Computed values

compound & space group & case & functional & volume [Å³ per atom] & measured \\
\hline
monoclinic InAl$_3$Sb$_2$As$_2$ & Cm & -0.8% (010) biaxial strain & PET-MAD-S 1.6+D3(BJ) (machine-learned potential) & 27 & - \\
CsRb2At3 & P-3m1 & - & PET-MAD-S 1.6 (machine-learned potential) & 60 & - \\
A15 trivanadium silicide & - & uniaxial strain ε = -1% along [110] & PET-MAD-S 1.6 (machine-learned potential) & 13 & unstrained V3Si (Pm-3n): volume = 13.03 Å³/atom (diffraction) \\
monoclinic Ga$_3$AlAsP$_3$ & Pm & - & HSE06 & 21 & - \\
NiAs-type NbS & P63/mmc & +2% uniaxial strain along [1-100] & optB88-vdW & 16 & unstrained NbS (P63/mmc): volume = 15.42 Å³/atom (diffraction) \\
Ga2NAs & P3m1 & -1% biaxial strain in the (0001) plane & SCAN & 16 & - \\
rhombohedral Ba$_2$PtCu & R3m & - & SevenNet-0 (machine-learned potential) & 37 & - \\
CuSc4AlTe8 & P-42m & - & r2SCAN+rVV10+SOC & 34 & - \\
body-centered cubic molybdenum & - & uniaxial strain ε = +0.5% along [110] & r2SCAN & 16 & unstrained Mo (Im-3m): volume = 15.58 Å³/atom (diffraction) \\
triclinic Ba$_4$BiSb$_3$O$_{10}$ & P1 & - & PBEsol & 18 & - \\
monoclinic Li$_2$Ag$_2$SeS & Pm & - & PET-OMAD-S (machine-learned potential) & 18 & - \\
trigonal Fe$_2$Al$_3$ & P-3m1 & - & HSE06 & 15 & - \\
tetragonal SrRhGa & P4/nmm & - & HISS & 24 & - \\
tetragonal ZnAlBO$_4$ & I-4 & -0.8% (001) biaxial strain & PET-OMAD-S (machine-learned potential) & 10 & - \\
tetragonal BeZnPb$_2$As$_4$ & I-42m & - & PBEsol & 25 & - \\
orthorhombic Ru$_2$PtAg & Pmmm & - & LDA & 14 & - \\